First-principles data

We ran PBEsol on the Br_S defect in Mg6O4SeS in P-3m1, #164 (1 in 4) and found that its unit-cell edge length a is 3.262 angstrom, its unit cell dimension c is 16.27 angstrom, its average distance from the impurity site to the 6 nearest atoms is 2.616 angstrom and its change in average atomic volume is 1.889 %. We ran PBE+D3(BJ) on an isolated sheet of ZnTiSb2 in R3m, #160 (1 layer) and found that its cleavage energy Ecl is 0.56 J m-2. We ran MACE-MPA-0 (machine-learned potential) on the V_Cd[0] defect in MgCdZnO3 in P3m1, #156 (24-atom cell, from the pure elements) and found that its defect formation enthalpy ΔHf is 2.67 eV. When the GaBP2(11-20) surface in R3m, #160 (3.5 Å film) is calculated with r2SCAN, the calculated smallest direct gap is 1.840 eV. When the (100) surface of GeSi5 in Imm2 (5.8 Å film, hydrogen-capped) is calculated with LDA, the electron affinity χ is 3.57 eV. We ran LDA on the Cs2O(11-20) surface in R-3m, #166 (6.4 Å film) (remark: doubtful: it includes the strain energy of another functional's geometry) and found that its surface energy σ is 0.25 J m-2. When the Ta2W(110) surface in P4/mmm, #123 (4.6 Å film) is calculated with PBE, the surface energy σ is 2.66 J m-2. We ran LDA on the ordered Ge0.5Si0.5O2(110) surface in C222_1, #20 (15.2 Å film) and found that its electron affinity χ is 4.77 eV. We ran optB88-vdW on the CuSe2(100) surface in Pnnm, #58 (9.9 Å film) (remark: doubtful: it includes the strain energy of another functional's geometry) and found that its surface energy σ is 0.56 J m-2. We ran LDA on the ZnO(10-10) surface (11.2 Å film) and found that its VBM depth below vacuum is 6.15 eV. In the lab, it shows an ionisation energy of 7.82 eV ((10-10) face). When Mg substituting for Sc in ScOs2 in P63/mmc (1 in 12) is calculated with PET-MAD-S 1.6 (machine-learned potential), the energy of substitution is 1.56 eV. We ran LDA on the V_Zn[0] defect (site 2 of 2) in MgZn2S3 in P3m1, #156 (24-atom cell) and found that its maximum site-projected spin moment is 0.000 μ_B. We ran optB88-vdW on LaRh3B2 in P6/mmm, #191 and found that its calculated energy band gap is 0.00 eV. When LaRh3B2 (P6/mmm) is measured, the band gap is 0 eV (a metal, no gap). We ran r²SCAN+D3(BJ) on the Cu(001) surface (3.6 Å film) and found that its work function Φ is 4.75 eV. In the lab, it shows a work function of 4.6 eV (single crystal, (001) face). When NaSn2As2 in R-3m, #166 is calculated with PBE, the V/N is 26.7 Å³ per atom. As measured, it has a volume of 25.55 Å³/atom (diffraction). We ran PBEsol on the V_S[0] defect (site 2 of 2) in Cd3S2Se in P31m, #157 (36-atom cell) and found that its mean radial shift ⟨Δr⟩ of the defect's first neighbours (negative if inward) is -0.243 angstrom and its maximum host-atom displacement is 0.627 angstrom.